Formula  Symmetry  System  Method  Remark  Result  measured
SrAuCuSi2  I-4m2, tetragonal  -  HSE06  -  electronic DOS in a window of about ±0.4 eV centered on the Fermi energy 0.259 states/eV per atom  -
Pb2CdSnSe4  R-3m  neutral Cu interstitial, 32-atom cell, from the pure elements  PET-OMAD-S (machine-learned potential)  -  formation enthalpy 0.7 eV  -
CaAu2Al  P63/mmc  Hf substituting for Ca, 1 in 8  r²SCAN  -  substitution energy E_sub 0.9 eV  -
V7Mo  R-3m, rhombohedral  Ta substitutional on Mo, site fraction 1/4  MS-PBEl  doubtful: it includes the strain energy of another functional's geometry  substitution energy E_sub 0.5 eV  -
Pd4AuSn  C2/m  -  r2SCAN+SOC  -  electronic DOS in a window of about ±0.2 eV centered on the Fermi energy 0.388 states/eV per atom  -
Y2RuIr3Si4  C222, orthorhombic  Sb substitutional on Si (site 2 of 3), site fraction 1/12  r2SCAN+SOC  -  electronic DOS in a window of about ±0.4 eV centered on the Fermi energy 0.425 states/eV per atom  -
monoclinic GaTe  C2/m  sheet, 1 layer  PBE0@PBE  -  calculated minimum direct band gap 2.775 eV  GaTe (C2/m): band gap 1.67 eV (nanostructure, 4 layers, room-temperature photoluminescence peak)
LuWN3  R3c, rhombohedral  -  vdW-DF-cx  doubtful: it includes the strain energy of another functional's geometry  ΔEf -1.4 eV atom⁻¹  -
InGaAlN3  Cc, monoclinic  -  HSE06  -  calculated widest gap in the density of states around EF 2.894 eV; calculated energy of the lowest unoccupied state relative to the highest occupied state 2.894 eV  -
TiMoN  P4/nmm, tetragonal  -  PET-MAD-S 1.6 (machine-learned potential)  -  elastic tensor component C44 110.3 GPa; Poisson's ratio (Hill) 0.271; polycrystalline P-wave velocity 7.420 km/s; transverse sound velocity vt of the polycrystalline aggregate 4.160 km/s; Debye characteristic temperature from elastic data 606.5 K  -
Ti2Nb  -  (001) film, about 13 Å thick  PBEsol+SOC  -  electronic DOS in a window of about ±0.2 eV centered on the Fermi energy 1.711 states/eV per atom  -
IrCo2Pt  P4/nmm  (100) surface, 5.6 Å film  PBEsol  -  electron work function 5.3 eV  -
Ti2InN MAX phase(10-10)  -  t_film = 13.2 Å  LDA  -  electron work function 3.6 eV  -
Mn6SiGe3  R3m, rhombohedral  -  PBEsol  -  net spin moment 0.6 Bohr magnetons per atom  -
La5P4S  I4/mmm, tetragonal  -  PBEsol  without LO-TO splitting  top zone-centre optical mode 251 cm^-1  -
Pd2Ge(101)  I4/mmm, tetragonal  t_film = 13.3 Å  HSE06  doubtful: it includes the strain energy of another functional's geometry  surface formation energy 0.8 J/m2  -
Na2AcYS4  P2/m, monoclinic  As substitutional on S (next to 2 Ac, 3 Na and 1 Y), site fraction 1/16  vdW-DF2  -  calculated widest gap in the density of states around EF 1.580 eV; calculated energy of the lowest unoccupied state relative to the highest occupied state 0.000 eV  -
Y2OBr2  C2/m, monoclinic  -  HISS+SOC  -  calculated minimum direct band gap 0.572 eV  -
PdCu2Sn4  R-3m, rhombohedral  -  MACE-MPA-0 (machine-learned potential)  -  bulk modulus K 68 GPa  -
Ti3Ir(010)  Immm, orthorhombic  t_film = 8.8 Å  PET-OMat-S (machine-learned potential)  -  surface formation energy 2.0 J/m2  -
Ba4Au3(0001)  R-3m, rhombohedral  t_film = 9.1 Å  r²SCAN  -  mean nearest-neighbour distance 3.393 Å; slab thickness between the outermost nuclei 6.961 Å; min. internuclear distance 3.359 Å  -
Mg2PbF6(10-11)  P-31m, trigonal  t_film = 10.3 Å  HSEsol  -  E_vac − E_CBM 2.2 eV  -
PbSn3Se4  Cmmm, orthorhombic  -  r²SCAN  -  volume 28 Å3/atom  -
PdNi3  R-3m, rhombohedral  -  MEAM (force field)  -  lowest Γ-point phonon frequency excluding acoustic modes (imaginary reported as negative) 88.38 cm^-1  -